Calculated properties

formula & space group & case & theory & formation energy [eV/atom] & experiment \\
\hline
aluminum selenide & Cc & spin polarisation off & r2SCAN+rVV10 & -0.99 & Al2Se3 (Cc): formation enthalpy -569 kJ/mol (298 K, thermochemical tables) \\
LaHfNbO5 & Cmc2_1 & - & r²SCAN & -3.44 & - \\
Th3Mo2Os5 & R-3m & - & r²SCAN & -0.09 & - \\
Mn2Te2Se & P-3m1 & - & r2SCAN+rVV10 & -0.61 & - \\